Computed values

| Compound | Space group | Case | Method | Calculated lowest direct bandgap [eV] | measured |
|---|---|---|---|---|---|
| w-boron nitride | - | under biaxial strain of -1% in the (11-20) plane | GGA-PBEsol | 8.197 | BN (hexagonal (h-BN), P63/mmc): smallest direct gap = 6.4 eV (film, 300 K, photocurrent spectroscopy) |
| aluminum antimonide | F-43m | under biaxial strain of +1.5% in the (001) plane | GGA-PBE | 1.425 | unstrained AlSb (F-43m): smallest direct gap = 2.22 eV (300 K) |